| compound | space group | case | functional | remark | result | expt. |
|---|---|---|---|---|---|---|
| SrCaI4 | P2/m | sheet, 2 layers | HSE06+D3 | - | ionisation energy 7.41 eV | - |
| InAlBP3 | P3m1, No. 156 | Ge_P (next to 1 B), 1 out of 27 | LDA | - | calculated energy gap between occupied and unoccupied states 0.000 eV; calculated maximum gap around the Fermi energy 0.226 eV | - |
| K2NiF4-type Ba2SnO4 | - | Ag_Sn, 1 out of 5 | r2SCAN+rVV10 | - | net μ_spin per cell 1 μ_B; largest local magnetic moment (spin contribution) 0.338 μ_B | - |
| Y2Nb3C4 | C2/m, No. 12 | - | PET-OMAD-S (machine-learned potential) | - | Debye temperature Θ_D from the average sound velocity 528.0 K | - |
| Bi4Sb2Se9 | P-1, No. 2 | - | HSE12 | doubtful: it includes the strain energy of another functional's geometry | E_mix (ref. Bi2Se3 and Sb2Se3, both R-3m) -6.101 meV per atom | - |
| ordered InGaS0.5Te2.5 | Cm, No. 8 | (010) slab, d_slab = 4.2 Å | HSE06 | - | ionisation energy 6.09 eV | - |
| TaN | I41md, No. 109 | (110) slab, d_slab = 13.3 Å | r²SCAN | - | ionisation energy 3.16 eV | - |
| K2TlCl3 | Immm | (001) surface, 20.0 Å film | r²SCAN | - | ionisation energy 5.17 eV | - |
| BaZn2SiGeO7 | P21/m, No. 11 | - | r²SCAN | - | E_mix (ref. BaZn2Si2O7 and BaZn2Ge2O7, both Cmcm) 0.312 meV per atom | - |
| UNCl | P4/nmm, No. 129 | Ta_U, 1 out of 8 | PBEsol+SOC | doubtful | DOS within ~0.4 eV of E_F 1.461 states/eV per atom; net μ_spin per cell 11.2 μ_B; largest local magnetic moment (spin contribution) 1.561 μ_B; largest magnitude of the atomic orbital moment μ_L 1.782 μ_B | - |
| C15 TiCo2 | - | Al_Ti, 1 out of 8 | optB86b-vdW | doubtful: it includes the strain energy of another functional's geometry | substitutional energy 0.15 eV | - |
| CoNi5 | Cmmm, No. 65 | (010) slab, d_slab = 10.4 Å | r²SCAN | - | magnetization M 0.93 μB per atom | - |
| CaAu4Al8Si | P4mm, No. 99 | neutral V_Au (site 1 of 4), 28-atom host supercell, chemical potentials taken from the elemental phases | r2SCAN-L | doubtful: it includes the strain energy of another functional's geometry | ΔE_f 2.42 eV | - |
| Cu4C4N4Se3S | Cm | - | PBEsol | - | V/N 18.4 Å^3/atom | - |
| LiLa2FeO6 | R-3, No. 148 | Zr_La, 1 out of 8 | HSE06 | not the ground state; doubtful | calculated maximum gap around the Fermi energy 2.042 eV | - |
| MgZnIn | P-6m2 | (11-20) surface, 11.6 Å film | LDA | - | DOS within ~0.2 eV of E_F 0.396 states/eV per atom | - |
| Nb3N2 | R-3c, No. 167 | neutral V_Nb, niobium-rich, 40 atoms/cell | PET-OMat-S (machine-learned potential) | - | ΔE_f 1.72 eV | - |
| Fe2Pt2Ni5 | C2/m, No. 12 | (001) slab, d_slab = 12.5 Å | r²SCAN | - | magnetization M 1.19 μB per atom | - |
| IrAsTe | P213, No. 198 | Sb_As, 1 out of 8 | HSE06 | - | calculated maximum gap around the Fermi energy 1.423 eV; calculated energy gap between occupied and unoccupied states 1.423 eV | - |
| cubic K2GeF6 | - | - | PBEsol | - | V/N 15.4 Å^3/atom | K2GeF6 (P-3m1): volume = 14.13 Å³/atom (diffraction) |
| ordered ZnSn0.5Ge0.5As2 | C2, No. 5 | - | PET-MAD-S 1.6+D3(BJ) (machine-learned potential) | - | V/N 23.5 Å^3/atom | - |
| La3Pd4Ga4 | Immm, No. 71 | - | PBEsol | - | V/N 20.7 Å^3/atom | - |
| BaSnO2 | Pmmn, No. 59 | - | MS0 | - | direction-averaged hole mass m_h (harmonic mean) 1.917 m_e | - |
| Zr6Mn7 | R-3m, No. 166 | (10-11) slab, d_slab = 4.2 Å | PBEsol | - | DOS within ~0.2 eV of E_F 1.429 states/eV per atom | - |
| MoRu2Al | P4/mmm, No. 123 | - | PET-OMat-S (machine-learned potential) | without LO-TO splitting | maximum zone-center phonon frequency (no LO-TO splitting) 349 cm^-1 | - |
| ordered Cd0.75Hg0.25Se | Pm, No. 6 | - | B1WC | - | calculated maximum gap around the Fermi energy 0.999 eV; calculated energy gap between occupied and unoccupied states 0.999 eV | - |
| monoclinic InVO4 | C2/m, No. 12 | Ti_In (site 2 of 2), 1 out of 4 | PBEsol | - | substitutional energy -3.35 eV | - |
| Sc2FeIn | P4/mmm, No. 123 | - | HSE06 | doubtful: it includes the strain energy of another functional's geometry | ΔH_f -0.14 eV per atom | - |
| Mg2Si | P4/nmm, No. 129 | (100) slab, d_slab = 8.3 Å | PBEsol | - | E_vac − E_F 3.66 eV | - |
| CsAcS2 | R3m | neutral S vacancy (site 2 of 2), 28-atom cell, from the pure elements | PBEsol | doubtful | ΔE_f 4.71 eV | - |
| Pt4Pd3Sb | I4/mmm, No. 139 | (100) slab, d_slab = 9.9 Å | HSE12s | - | calculated band gap E_g 0.00 eV | - |
| La4PtPd3 | Pmm2, No. 25 | - | PET-OMat-S (machine-learned potential) | - | V/N 25.8 Å^3/atom | - |